At the r2SCAN level, Ti4Sn in Imma shows a mean atomic volume of 17.9 Å^3/atom.
According to r2SCAN+U+rVV10, Li4Sn3V5O16 in P1 has a mean atomic volume of 10.7 Å^3/atom.
According to r2SCAN, Ba4SrO5 in I4/m has a mean atomic volume of 20.5 Å^3/atom.
At the r2SCAN level, double perovskite Sr2InOsO6 shows a mean atomic volume of 13.1 Å^3/atom.
At the r2SCAN level, AgPbF6 in P-1 shows a mean atomic volume of 15.3 Å^3/atom.
According to r2SCAN, La2Au17 in R-3m has a mean atomic volume of 19.8 Å^3/atom.
At the r2SCAN level, Nb2Be17 in R-3m shows a mean atomic volume of 8.8 Å^3/atom.
According to PBEsol, La3Te4 in I-43d has a mean atomic volume of 30.9 Å^3/atom. Measurements on it find a volume of 31.88 Å³/atom (diffraction).